{"formula": "tetragonal NbO6Sr2Zr", "sg": "P4/mmm", "xc": "DFT (PBE)", "density of electronic states g(E) within roughly 0.2 eV on either side of the Fermi level [states/eV per atom]": 0.211}
{"formula": "tetragonal AgLaMo2O6", "sg": "P4/mmm", "case": "at a pressure of 8 GPa", "xc": "DFT (PBE)", "density of electronic states g(E) within roughly 0.2 eV on either side of the Fermi level [states/eV per atom]": 0.413}
{"formula": "monoclinic In3SbSe3Te3", "sg": "Pm", "xc": "PBE+rVV10L", "density of electronic states g(E) within roughly 0.2 eV on either side of the Fermi level [states/eV per atom]": 0.184}
{"formula": "rhombohedral MoReSe4", "sg": "R3m", "case": "keeping the MoReS4 lattice", "xc": "rev-vdW-DF2", "density of electronic states g(E) within roughly 0.2 eV on either side of the Fermi level [states/eV per atom]": 0.452}
{"formula": "NbSe6Y", "case": "2D sheet", "xc": "DFT (PBEsol)", "density of electronic states g(E) within roughly 0.2 eV on either side of the Fermi level [states/eV per atom]": 0.262}
{"formula": "KLaFeTaO6", "sg": "F-43m", "xc": "DFT (PBEsol)", "remark": "doubtful: the cells may be in different spin or electronic states, so their differences needn't come from the stated change", "density of electronic states g(E) within roughly 0.2 eV on either side of the Fermi level [states/eV per atom]": 0.235, "spin polarization P close to the Fermi level [%]": 7.12, "highest spin magnetic moment among all atomic sites [μB]": 3.789}
{"formula": "cubic Ni", "sg": "Fm-3m", "xc": "DFT (PBE)", "density of electronic states g(E) within roughly 0.2 eV on either side of the Fermi level [states/eV per atom]": 1.659, "⟨vF⟩ [10⁵ m/s]": 2.868, "spin polarization P close to the Fermi level [%]": -79.17, "highest spin magnetic moment among all atomic sites [μB]": 0.722, "lab value": "ordered moment = 0.6 μB (for Ni, reduced to saturation at 0 K)"}
{"formula": "monoclinic FeNbO2S2", "sg": "Pm", "case": "at a pressure of 8 GPa", "xc": "DFT (PBE)", "density of electronic states g(E) within roughly 0.2 eV on either side of the Fermi level [states/eV per atom]": 0.333, "spin polarization P close to the Fermi level [%]": -98.00, "highest spin magnetic moment among all atomic sites [μB]": 0.922}
{"formula": "SnHgSe2", "sg": "P-6m2", "case": "on the lattice of PbHgSe2", "xc": "PBE+D3(BJ)", "remark": "doubtful", "density of electronic states g(E) within roughly 0.2 eV on either side of the Fermi level [states/eV per atom]": 0.067}
{"formula": "CsCl-type LaHg", "sg": "Pm-3m", "xc": "PBE+D3", "density of electronic states g(E) within roughly 0.2 eV on either side of the Fermi level [states/eV per atom]": 1.367, "⟨vF⟩ [10⁵ m/s]": 3.514, "Hill-averaged shear modulus GH [GPa]": 19.82, "VRH Young's modulus [GPa]": 53.30, "elastic stiffness constant C11 [GPa]": 72.99, "elastic stiffness constant C12 [GPa]": 49.23}
{"formula": "tetragonal LaNi2P2", "sg": "I4/mmm", "case": "uniaxial [110] strain of +1%", "xc": "DFT (PBEsol)", "density of electronic states g(E) within roughly 0.2 eV on either side of the Fermi level [states/eV per atom]": 0.385}
{"formula": "tetragonal CoGe6Ni2", "sg": "I4/mmm", "xc": "PW91", "density of electronic states g(E) within roughly 0.2 eV on either side of the Fermi level [states/eV per atom]": 0.392}